## monoclinic Au2Ba2Te2Se (No. 12)
HSE06 results
calculated Eg: 1.50 eV

## beta-PbO2 (P42/mnm)
MS1 results
calculated Eg: 0.00 eV
expt.: optical gap 1.7 eV (β)

## orthorhombic strontium zirconate (No. 62), +1.2% axial strain in the [100] direction
PBEsol results
calculated Eg: 3.75 eV

## monoclinic In3AlBr12 (No. 5), under biaxial strain of +0.8% in the (100) plane
HSE06+D3 results
calculated Eg: 3.87 eV

## trigonal NiCo7Ir2 (No. 156)
r2SCAN results
calculated Eg: 0.00 eV

## ZrTi2Si2 (P4/mbm), -3% uniaxial strain along [001], other dimensions held
OFR2 results
calculated Eg: 0.00 eV

## cubic AlNiRu2 (No. 225)
r2SCAN results
calculated Eg: 0.00 eV

## Y3GaAl3P7 (R3m)
SCAN results
calculated Eg: 1.65 eV

## tetragonal Al4PbFe5 (No. 123)
PBEsol+DMFT results
calculated Eg: 0.00 eV

## trigonal SnVS3Se (No. 156)
r²SCAN+D3(BJ) results
calculated Eg: 0.00 eV

## monoclinic InAl2Cu4BS8 (No. 5)
DD-r²SCANH results
calculated Eg: 2.75 eV

## cubic barium disilicide
SG4 results
calculated Eg: 0.00 eV
expt.: BaSi2 (Pnma): band gap 1.24 eV (diffuse reflectance)